First-principles data

HSEsol run on zircon-type dysprosium vanadate finished: C33 = 353 GPa, C44 = 51.6 GPa, C66 = 18.3 GPa; vs experimental value: C66 = 15 GPa (tetragonal I4_1/amd, 298 K, Brillouin scattering)
r2SCAN0 run on Be4Si2O7(OH)2 in Cmc21 finished: C33 = 249 GPa, C44 = 100 GPa, C66 = 67.7 GPa
BLYP run on cesium silver bismuth bromide double perovskite finished: C33 = 21.9 GPa, C44 = 5.9 GPa, C66 = 5.9 GPa; vs experimental value: C44 = 10.1 GPa (single crystal, 293 K, Brillouin light scattering)
optB86b-vdW run on rhombohedral boron suboxide in R-3m finished: C33 = 458 GPa, C44 = 175 GPa, C66 = 228 GPa